| Compound | Symmetry | Method | Theoretical lowest direct band-gap energy E_dir [eV] | measured |
|---|---|---|---|---|
| Cu2ZnI4 | #111 | HSE06 | 2.756 | Cu2ZnI4 (I-42m): band gap = 3.1 eV (film, optical absorption) |